Calculated properties

In the lab, La2ZnTiO6 (P21/c) shows a band gap of 3.9 eV (powder, diffuse reflectance). HSE06 predicts that rhombohedral La<sub>2</sub>ZnTiO<sub>6</sub> [R-3] has a computed largest spacing between adjacent energy levels near the Fermi level of 4.828 eV and a computed gap between the highest occupied and lowest unoccupied levels of 4.828 eV.
PBE predicts that monoclinic ordered RuGe<sub>0.5</sub>Si<sub>0.5</sub> [P2<sub>1</sub>] (remark: doubtful: it includes the strain energy of another functional's geometry) has an E<sub>f</sub> of -0.41 eV per atom.
PBE gives the (0001) surface of akimotoite (MgSiO<sub>3</sub>) [R-3] (18.3 Å thick) a surface energy per unit area of 0.99 J m⁻².
PBE+D3(BJ) predicts that the neutral Bi vacancy (V<sub>Bi</sub>) (site 1 of 3) in trigonal BiTe [P-3m1] (36-site supercell, μ_Te at the Te-rich limit) (remark: doubtful) has an E<sub>f</sub> of 1.58 eV.
PBEsol predicts that the (010) surface of sinoite (Si<sub>2</sub>N<sub>2</sub>O) (11.0 Å thick) (remark: doubtful: it includes the strain energy of another functional's geometry) has a surface energy per unit area of 2.17 J m⁻².
r²SCAN predicts that a trigonal MgZn<sub>2</sub>Se<sub>3</sub>(11-20) slab [P3m1] (4.1 Å thick) has an average distance from each atom to its closest neighbor of 2.388 Å, a slab thickness between the outermost nuclei of 2.611 Å and a shortest interatomic distance d<sub>min</sub> of 2.354 Å.
PBE0@PBE predicts that a rhombohedral ordered Mg<sub>0.5</sub>Zn<sub>0.5</sub>Se(11-20) slab [R3m] (4.1 Å thick) has a computed energy gap of 4.43 eV.
Experiment gives Fe (δ, Im-3m) a mean surface energy of 1.91 J/m² (at melting point, in argon, zero creep). PET-OMat-S (machine-learned potential) predicts that a bcc Fe(111) slab [Im-3m] (5.6 Å thick) has a surface energy per unit area of 2.78 J m⁻².
r²SCAN predicts that neutral interstitial Zr (Zr<sub>i</sub>) in tetragonal Ba<sub>2</sub>ZrSnO<sub>6</sub> [P4/mmm] (supercell size: 30 atoms) has a largest atomic shift in the host crystal of 2.160 Å.
LDA gives a 2D form of trigonal TiS<sub>2</sub> [P-3m1] (thickness 1 layer) a vacuum work function of 5.98 eV.
PBE+D3(BJ) gives trigonal Nb<sub>2</sub>W<sub>2</sub>Se<sub>5</sub>Te<sub>3</sub> [P3m1] (remark: doubtful) a DOS within ~0.4 eV of E<sub>F</sub> of 0.435 states/eV per atom.
PBE+D3(BJ) gives a tetragonal B<sub>2</sub>AlN<sub>3</sub>(100) slab [I-4m2] (8.2 Å thick) a CBM depth below vacuum of 3.86 eV.
PBEsol predicts that a tetragonal ordered Ta<sub>0.5</sub>Nb<sub>0.5</sub>C(110) slab [P4/mmm] (4.5 Å thick) has an average distance from each atom to its closest neighbor of 2.131 Å, a slab thickness between the outermost nuclei of 2.267 Å and a shortest interatomic distance d<sub>min</sub> of 2.115 Å.
WC predicts that orthorhombic HfZrTi<sub>2</sub>O<sub>8</sub> [Cmm2] has a computed largest spacing between adjacent energy levels near the Fermi level of 2.360 eV and a computed gap between the highest occupied and lowest unoccupied levels of 2.360 eV.
PBEsol predicts that orthorhombic Zr<sub>3</sub>Ti<sub>3</sub>NiAl<sub>2</sub> [Amm2] has a DOS within ~0.4 eV of E<sub>F</sub> of 1.095 states/eV per atom.
B3LYP predicts that the neutral Se vacancy (V<sub>Se</sub>) in trigonal Mo<sub>2</sub>S<sub>2</sub>SeTe [P3m1] (supercell size: 24 atoms) (remark: doubtful: the run may have ended in a false, metastable or unconverged electronic or spin state) has a computed gap between the highest occupied and lowest unoccupied levels of 0.000 eV, a total spin magnetic moment of the cell of 0.500 Bohr magnetons and a maximum site-projected spin moment of 0.198 Bohr magnetons.
PBEsol predicts that Ga on the Si site (Ga<sub>Si</sub>) (4-fold site) in trigonal Si<sub>2</sub>CGe [P3m1] (1 in every 18 substituted) has a ΔE<sub>sub</sub> of -0.04 eV.
PBE+D3(BJ) gives a sheet of 1T-HfS2 [P-3m1] (5 layers) a CBM depth below vacuum of 5.25 eV.
WC predicts that the (100) surface of Al5P2As3 [I-4m2] (5.9 Å film) (remark: doubtful: it includes the strain energy of another functional's geometry) has a surface energy per unit area of 0.97 J m⁻².
PBEsol predicts that Al on the Si site (Al<sub>Si</sub>) in beta-Si<sub>3</sub>N<sub>4</sub> (dopant: Al, 5.56%) (remark: doubtful: the moment doesn't fit the electron count, so bands are partly filled on this k-mesh) has a total spin magnetic moment of the cell of 0.703 Bohr magnetons and a maximum site-projected spin moment of 0.110 Bohr magnetons.
rev-vdW-DF2 gives Nb1 Te4 W1 [P-6m2] a second-order elastic constant C<sub>44</sub> of 19.67 GPa and a Voigt-Reuss-Hill Poisson ratio ν<sub>VRH</sub> of 0.226.
As measured, the (001) surface of Cu (Fm-3m) has a work function of 4.6 eV (single crystal, (001) face). BLYP predicts that a fcc Cu(001) slab (8.9 Å thick) has a vacuum work function of 4.16 eV.
r²SCAN predicts that rhombohedral Cd<sub>2</sub>Zn<sub>2</sub>TeSe<sub>3</sub> [R3m] has a hole eff. mass (directional harmonic avg.) of 0.265 m0.
r²SCAN predicts that the (010) surface of CuSe2 [Pnnm] (12.5 Å film) has a DOS within ~0.2 eV of E<sub>F</sub> of 0.512 states/eV per atom.